First-principles data

At the MS-B86bl level, Ta8In [I4/mmm] shows a volume per atom of 18.2 Å³ per atom.

According to PET-OMat-S (machine-learned potential), cubic Li6LuSe8 [#225] has a volume per atom of 28.8 Å³ per atom.

At the CHGNet 0.3.0 (machine-learned potential) level, 8H-SiC [P63mc] shows a volume per atom of 10.5 Å³ per atom. As measured, it has a volume of 10.34 Å³/atom (8-layer polytype, diffraction).

According to BEEF-vdW, hexagonal CuIn2Ni [#187] has a volume per atom of 18.1 Å³ per atom.